Computed values

At the PET-OMat-S (machine-learned potential) level, ordered Hg0.5Zn0.5S0.75Se0.25 (P3m1) shows a bulk modulus of 54 GPa.

At the PBEsol+U level, MoOS (P4/nmm) (fixed ZrOS cell) shows a DOS near EF (about ±0.2 eV) of 0.360 states/eV per atom.

At the GGA-PBE level, ordered CsGeBr1.5I1.5 (Pmmm) (pressure: 1.5 GPa) shows a lattice parameter a of 5.502 Å, a unit-cell edge length b of 5.743 Å, a c-axis length of 11.76 Å, a ρ of 4.608 g cm⁻³, an average nearest-neighbor distance of 3.048 Å and a shortest Br nearest-neighbour distance of 2.751 Å.

According to PET-MAD-S 1.6 (machine-learned potential), GaRbF4 (I-4m2) has a bulk modulus of 24 GPa.

According to GGA-PBEsol, triiron silicide (Fe3Si) (Pm-3m) has a mean atomic volume of 10.9 Å³ per atom. When Fe3Si (Fm-3m) is measured, the volume is 11.34 Å³/atom (diffraction).

According to HSE06@PBE, ZnK6S4 (P63mc) has a calculated direct band gap of 2.976 eV.

According to GGA-PBE, VTiBa2S6 (P-3m1) (+0.75% biaxial strain parallel to (0001)) (remark: doubtful) has a DOS near EF (about ±0.2 eV) of 0.328 states/eV per atom.

At the r²SCAN level, LiOH (R3m) (-3% uniaxial strain along [0001]) shows a minimum optical phonon frequency ω_min at the Γ point (imaginary modes negative) of 369.9 cm^-1 and an average high-frequency dielectric constant of 2.433.

According to GGA-PBEsol, Pb8Sb4OH2 (I4/mmm) has a ρ of 9.322 g cm⁻³, an average nearest-neighbor distance of 2.619 Å, a lattice parameter a of 4.754 Å, a c-axis length of 34.09 Å and a d_avg (Pb site to first-shell neighbours) of 2.482 Å.

According to PBE+D3(BJ), TaMo2WTe8 (Pm) has a formation energy per atom of -0.25 eV per atom.

According to LDA, Au2Ni3Sn2 (Cm) has a formation energy per atom of -0.05 eV per atom.

At the r²SCAN level, germanium antimonide (GeSb) (Fm-3m) ((001) plane strained biaxially by +3%, remaining dimensions unchanged) shows an average electron speed at the Fermi level of 14.07 10⁵ m/s, a total energy per atom referenced to zero strain of 22.50 meV atom⁻¹ and a mean in-plane normal stress in the tension-positive convention of 4.449 GPa.